With PBE0, we obtain for NaBH3 in C2/m a volume per atom of 9.7 Å3/atom.
With r2SCAN+rVV10, we obtain for Sr2TiGeO6 in Fm-3m a volume per atom of 11.3 Å3/atom.
Calculations on CaTiCl6 in P312 with rev-vdW-DF2 yield a volume per atom of 26.9 Å3/atom.
With r2SCAN, we obtain for GdMo2SbO9 in C2/c a volume per atom of 15.9 Å3/atom.
Calculations on Rh2AlH2 in I4/mmm with PBE yield a volume per atom of 9.5 Å3/atom.
With r2SCAN+rVV10, we obtain for chalcopyrite CuInSe2 in I-42d a volume per atom of 24.2 Å3/atom. Measurements on CuInSe2 (I-42d) find a volume of 24.24 Å³/atom (diffraction).
With r2SCAN, we obtain for MgNbF6 in P4/m a volume per atom of 15.2 Å3/atom.
Calculations on LiZnSbS4 in I-4 with r2SCAN+rVV10 yield a volume per atom of 23.0 Å3/atom.
With r2SCAN+rVV10, we obtain for WAs2 in C2/m a volume per atom of 16.8 Å3/atom.
With r2SCAN, we obtain for B4AsP3 in P3m1 a volume per atom of 12.2 Å3/atom.
With r2SCAN, we obtain for NiRuGe2 in P21 a volume per atom of 13.4 Å3/atom.
With r2SCAN+rVV10, we obtain for Na2PdP2 in Cmcm a volume per atom of 20.9 Å3/atom.
With r2SCAN, we obtain for Hf15NbNi16Sn16 in I-43m a volume per atom of 18.6 Å3/atom.
Calculations on TlSbSe2 in C2/m with r2SCAN+rVV10 yield a volume per atom of 28.2 Å3/atom. Experiment gives TlSbSe2 (Cmmm) a volume of 28.21 Å³/atom (diffraction).
Calculations on CsCu4Sb2 in P63/mmc with r2SCAN+rVV10 yield a volume per atom of 21.9 Å3/atom.
With r2SCAN+rVV10, we obtain for RuVN in P3m1 a volume per atom of 10.5 Å3/atom.
Calculations on LaPd2B2C in I4/mmm with r2SCAN yield a volume per atom of 13.4 Å3/atom.
Calculations on Mg2ZnI6 in P-31m with r2SCAN+rVV10 yield a volume per atom of 33.6 Å3/atom.
Calculations on Ca6MoH12 in R-3 with r2SCAN+rVV10 yield a volume per atom of 12.5 Å3/atom.
With r2SCAN+U, we obtain for KNaCo2O4 in I-4 a volume per atom of 13.8 Å3/atom.
Calculations on W2SCl2 in Cmcm with r2SCAN+rVV10 yield a volume per atom of 21.4 Å3/atom.
With r2SCAN, we obtain for Sr2HfCo4Si4 in I4/mmm a volume per atom of 18.1 Å3/atom.
With r2SCAN+rVV10, we obtain for Ba3BiAlO3 in P21/m a volume per atom of 25.5 Å3/atom.
With r2SCAN, we obtain for Ti2Be2C3 in R-3m a volume per atom of 8.7 Å3/atom.